C6H4CdN6O8Pb2 (C2/c): calculated and measured properties

Volume
- calculated, r2SCAN+rVV10: 10.61 Å³/atom
- lab: 10.92 Å³/atom (293 K, diffraction)